DFT results

- RbScO2 (P63/mmc), -1% uniaxial strain along [1-100]: MS0 atomic volume 15 A^3/atom; vs observed: unstrained RbScO2 (P63/mmc): volume = 14.63 Å³/atom (diffraction)
- trigonal Ga3Hg3Te2SeI3 (P31m): r2SCAN+D3(BJ) atomic volume 32 A^3/atom
- tetragonal Li2CsF3 (I4/mmm): GGA-PBEsol atomic volume 13 A^3/atom
- orthorhombic Pt2Ta (Immm), under 3 GPa pressure: MACE-MPA-0 (machine-learned potential) atomic volume 16 A^3/atom; vs observed: Pt2Ta (Cmcm) at ambient pressure: volume = 15.90 Å³/atom (diffraction)
- CaLa2SnO6 (R3): GGA-PBEsol atomic volume 14 A^3/atom
- cubic ordered Ba0.75Sr0.25O (Pm-3m): optB88-vdW atomic volume 21 A^3/atom
- monoclinic TiHfN2Br2 (P2/m): MACE-MPA-0+D3(BJ) (machine-learned potential) atomic volume 18 A^3/atom
- SnAs2Te4 (R-3m): optB88-vdW atomic volume 31 A^3/atom
- tetragonal Al2Nb3 (P4/mbm): r²SCAN atomic volume 17 A^3/atom
- trigonal ZnSrLiF6 (P312), (0001) plane strained biaxially by -0.75%: HSE atomic volume 13 A^3/atom
- hexagonal SiC (silicon carbide) (P-6m2): GFN1-xTB (tight binding) atomic volume 16 A^3/atom; vs observed: SiC (R3m): volume = 10.33 Å³/atom (diffraction)
- trigonal InVTiC (P-3m1): r²SCAN atomic volume 14 A^3/atom
- rhombohedral CdRb4P2 (R-3m): SevenNet-0 (machine-learned potential) atomic volume 42 A^3/atom
- defect chalcopyrite cadmium thiogallate (I-4): PET-MAD-S 1.6 (machine-learned potential) atomic volume 23 A^3/atom; vs observed: volume = 22.37 Å³/atom (diffraction)
- Pb3Zr2TiO9 (P3m1): SevenNet-0+D3(BJ) (machine-learned potential) atomic volume 14 A^3/atom
- CoMo3 (Immm): GGA-PBEsol atomic volume 14 A^3/atom
- tetragonal Zr2As (I4/mmm), under 16 GPa pressure: DFT-LDA atomic volume 17 A^3/atom
- tetragonal ordered Na2Se0.5S0.5 (P4/mmm): AM05 atomic volume 25 A^3/atom
- ZnAl2O4 spinel (Fd-3m), -0.5% biaxial strain in the (001) plane: r²SCAN atomic volume 9 A^3/atom; vs observed: unstrained ZnAl2O4 (Fd-3m): volume = 9.44 Å³/atom (diffraction)
- orthorhombic gallium(III) selenide: r²SCAN atomic volume 25 A^3/atom; vs observed: Ga2Se3 (Cc): volume = 24.56 Å³/atom (diffraction)
- Sr2SnO4 (Cmce), at 2.5 GPa: GGA-PBEsol atomic volume 14 A^3/atom
- Rb4I3BrF4 (Amm2): GGA-PBEsol atomic volume 29 A^3/atom
- orthorhombic Hg3SnSTe3 (Pmm2): GGA-PBEsol atomic volume 26 A^3/atom
- rock-salt cadmium sulfide, (001) plane strained biaxially by -1%: r²SCAN atomic volume 20 A^3/atom; vs observed: unstrained CdS (F-43m): volume = 24.81 Å³/atom (diffraction)
- tetragonal AgTi2ZrN (P4/mmm): r2SCAN+D3(BJ)+SOC atomic volume 15 A^3/atom
- monoclinic Mg4Sr4Si3Ge (Pm): r²SCAN atomic volume 25 A^3/atom
- CaAl2La (Fm-3m): r2SCAN+D4 atomic volume 26 A^3/atom
- rhombohedral Ga3In2As2Sb3 (R3m): HSE atomic volume 29 A^3/atom
- cubic Na3Sb (Fm-3m), -1% uniaxial strain along [001]: DFT-LDA atomic volume 24 A^3/atom; vs observed: unstrained Na3Sb (P63/mmc): volume = 29.48 Å³/atom (diffraction)
- monoclinic AuAg2Na3C6 (C2/m): SOGGA11 atomic volume 22 A^3/atom
- Be4Te3O (P-43m): rVV10 atomic volume 18 A^3/atom
- zinc-blende indium antimonide, under 1 GPa pressure: PET-OMAD-S+D3(BJ) (machine-learned potential) atomic volume 33 A^3/atom; vs observed: InSb (F-43m) at ambient pressure: volume = 34.12 Å³/atom (diffraction)